First-principles data

Q: What does DFT (r2SCAN) give for Cs3BI6 (space group No. 143)?
A: The mean atomic volume is 49.3 A^3/atom.

Task: estimate the r2SCANh result for Sr2SiS4 (space group No. 4).
Answer: mean atomic volume 24.7 A^3/atom

Q: What does r2SCAN+rVV10 give for NbCoAs2 (space group No. 62)?
A: The mean atomic volume is 16.0 A^3/atom.

Q: What does r2SCAN+rVV10 give for CuAu2GeP2 (space group Pc)?
A: The mean atomic volume is 18.2 A^3/atom.

Task: estimate the hybrid DFT (HSE06) result for Mg3(BO3)(CO3)(OH) (space group No. 4).
Answer: mean atomic volume 9.2 A^3/atom

Q: What does DFT (r2SCAN) give for Al2Se3 (space group R-3c)?
A: The mean atomic volume is 20.5 A^3/atom.
In the lab, Al2Se3 (Cc) shows a volume of 24.63 Å³/atom (diffraction).

Q: What does DFT (r2SCAN) give for LiPbMnTa2S5 (space group No. 156)?
A: The mean atomic volume is 19.0 A^3/atom.

Task: estimate the DFT (r2SCAN) result for NbMoSn2 (space group No. 51).
Answer: mean atomic volume 25.5 A^3/atom

Q: What does DFT (r2SCAN) give for MgTa2O5 (space group No. 29)?
A: The mean atomic volume is 11.2 A^3/atom.

Task: estimate the r2SCAN+rVV10 result for HgReCl6 (space group No. 5).
Answer: mean atomic volume 26.0 A^3/atom

Task: estimate the r2SCAN+rVV10 result for IrTe2 (space group No. 12) (no spin).
Answer: mean atomic volume 23.9 A^3/atom
In experiments on IrTe2 (C2), the volume is 23.77 Å³/atom (100 K, diffraction).

Q: What does DFT (r2SCAN) give for CrIrSi2 (space group Pm-3m)?
A: The mean atomic volume is 12.1 A^3/atom.